Calculated properties

With PBEsol, we obtain for BaMoO4 (I41/amd) a volume of 18.7 Å³/atom. Experiment gives BaMoO4 (I41/a) a volume of 16.67 Å³/atom (298 K, diffraction).
Calculations on Ti₃MoCo₂Si₃ (Amm2) (+2% equibiaxial strain in (001)) with HSE06 yield a volume of 13.7 Å³/atom.